Crystal, Space group, System, Method, Remark, Result, expt.
Hf2 Nb1 O8 W1, Immm, at the lattice parameters of NbWTi₂O₈, DFT-PBEsol, -, density of states within about 0.4 eV of the Fermi level 0.423 states/eV per atom, -
Al2 C4 Nb3 Ti3, P3̄m1, -3% biaxial strain parallel to (101̄0), RPBE, -, density of states within about 0.4 eV of the Fermi level 0.314 states/eV per atom, -
FeGeSi, Ima2, spins alternating (001) planes, DFT (LDA), -, density of states within about 0.4 eV of the Fermi level 0.510 states/eV per atom; largest spin moment on one atom 1.072 μB, -
Cr1 Mo3 N4, C2/m, external pressure of 10 GPa, DFT-PBEsol, -, density of states within about 0.4 eV of the Fermi level 0.524 states/eV per atom, -
orthorhombic Ba₂LaCu₃O₇, -, +3% strain applied along the [001] axis, PBE+D3(BJ), doubtful, density of states within about 0.4 eV of the Fermi level 0.343 states/eV per atom, -
C4 Ta3 V1, Cmmm, -, RPBE, -, density of states within about 0.4 eV of the Fermi level 0.384 states/eV per atom, -
Co3 Ni2 Si10, C2/m, "uniaxial strain ∥ [010]: +2%, transverse dimensions constant", DFT-PBE, -, "density of states within about 0.4 eV of the Fermi level 0.234 states/eV per atom; energy relative to the unstrained cell 4.361 meV/atom; uniaxial stress, positive in tension 5.362 GPa", -
Ga3 Hf3 Ti2, P6₃/mcm, +2.4% biaxial strain parallel to (0001), DFT (LDA), "doubtful: the average over energy may be far from the value at the Fermi level itself, and can even change the other way", density of states within about 0.4 eV of the Fermi level 0.946 states/eV per atom, -
Al4HfZrC5, R3m, -, rSCAN, -, density of states within about 0.4 eV of the Fermi level 0.140 states/eV per atom, -
Fe4WTeO12, Cmmm, -, RPBE, -, density of states within about 0.4 eV of the Fermi level 0.430 states/eV per atom; spin polarisation near the Fermi level -62.70 %; largest spin moment on one atom 1.030 μB, -
Hf1 O4 V1, Pc, -, DFT-r2SCAN, doubtful, density of states within about 0.4 eV of the Fermi level 0.257 states/eV per atom; spin polarisation near the Fermi level 99.62 %, -
Ag2 Co9 Cu1, Pm, -, DFT-PBEsol, -, density of states within about 0.4 eV of the Fermi level 0.964 states/eV per atom; spin polarisation near the Fermi level -60.99 %; largest spin moment on one atom 1.680 μB, -
Al3 As5 P1 Sb3, P3m1, -, DFT-PBE, -, density of states within about 0.4 eV of the Fermi level 0.183 states/eV per atom, -
antiperovskite MgCCo₃, -, in the ferromagnetic phase, DFT-r2SCAN, -, density of states within about 0.4 eV of the Fermi level 0.894 states/eV per atom; spin polarisation near the Fermi level -56.65 %; largest spin moment on one atom 1.336 μB, -
W5MoN6, P3m1, -, DFT-PBE, -, density of states within about 0.4 eV of the Fermi level 0.660 states/eV per atom, -
Al3 Cu4 Pt1 Ru4, Cm, -2% biaxial strain parallel to (001), DFT-PBE, -, "density of states within about 0.4 eV of the Fermi level 0.799 states/eV per atom; spin polarisation near the Fermi level -2.49 %; largest spin moment on one atom 0.244 μB; energy relative to the unstrained cell 9.008 meV/atom; mean in-plane stress, positive in tension -5.569 GPa", -
Se1 Te3 Zr2, P3m1, at the lattice parameters of Mo₂SeTe₃, DFT-r2SCAN, -, density of states within about 0.4 eV of the Fermi level 0.786 states/eV per atom, -
TiV4Si3, I4/mcm, "+2.4% biaxial strain in the (001) plane, other dimensions held", DFT (LDA), "doubtful: the average over energy may be far from the value at the Fermi level itself, and can even change the other way", density of states within about 0.4 eV of the Fermi level 0.812 states/eV per atom, -
Nb3 Re1 S4 Se4, P3m1, -, rev-vdW-DF2, -, density of states within about 0.4 eV of the Fermi level 0.686 states/eV per atom, -
Fe3 Li2 O8 Te1, P6₃mc, -, PBE+D2, -, density of states within about 0.4 eV of the Fermi level 0.421 states/eV per atom; spin polarisation near the Fermi level -40.55 %; largest spin moment on one atom 3.560 μB, -
B7 In1 P8, Pmm2, -, GFN1-xTB (tight binding), -, density of states within about 0.4 eV of the Fermi level 0.102 states/eV per atom, -
Co6 Fe1 Ni5, P3m1, -, DFT (LDA), -, density of states within about 0.4 eV of the Fermi level 1.156 states/eV per atom; spin polarisation near the Fermi level -51.69 %; largest spin moment on one atom 2.426 μB, -
Al2 C2 Hf3 Ti1, P3̄m1, -0.75% biaxial strain parallel to (0001), DFT-PBEsol, -, "density of states within about 0.4 eV of the Fermi level 0.356 states/eV per atom; energy relative to the unstrained cell 1.968 meV/atom; mean in-plane stress, positive in tension -2.600 GPa", -
Pd7 Se2, P2₁/c, -, DFT-PBE, -, density of states within about 0.4 eV of the Fermi level 0.570 states/eV per atom, -
Re1 Te2, Pa3̄, -, DFT-PBE, doubtful, density of states within about 0.4 eV of the Fermi level 1.036 states/eV per atom, -
ZrOs2, P63/mmc, at 4.5 GPa, LDA (VWN), -, density of states within about 0.4 eV of the Fermi level 0.904 states/eV per atom, -
CuMnO2, P4/mmm, -, DFT-PBE, -, density of states within about 0.4 eV of the Fermi level 0.349 states/eV per atom; largest spin moment on one atom 4.109 μB, "CuMnO2 (triclinic, magnetically ordered, P-1): ordered moment = 3.05 μB (powder, for Mn, earlier neutron diffraction)"
Mn5Si3, P63/mcm, -, DFT-r2SCAN, -, density of states within about 0.4 eV of the Fermi level 0.947 states/eV per atom, -
C1 Hf1 Si2 Te8, P3m1, -, rev-vdW-DF2, -, density of states within about 0.4 eV of the Fermi level 0.658 states/eV per atom, -
C6 Si2 Ta7 W1, Cm, -1.6% strain applied along the [001] axis, DFT-PBEsol, -, density of states within about 0.4 eV of the Fermi level 0.378 states/eV per atom, -
N2 Ta1 V1, P3m1, -2% strain applied along the [0001] axis, DFT (LDA), -, density of states within about 0.4 eV of the Fermi level 0.561 states/eV per atom, -
As1 Sb1 Si2 Te5, P3m1, "P3m1 configuration, 10% heteroatomic pairs", rev-vdW-DF2, -, density of states within about 0.4 eV of the Fermi level 0.346 states/eV per atom; energy relative to the P3m1 order with 20% unlike pairs 8.653 meV/atom, -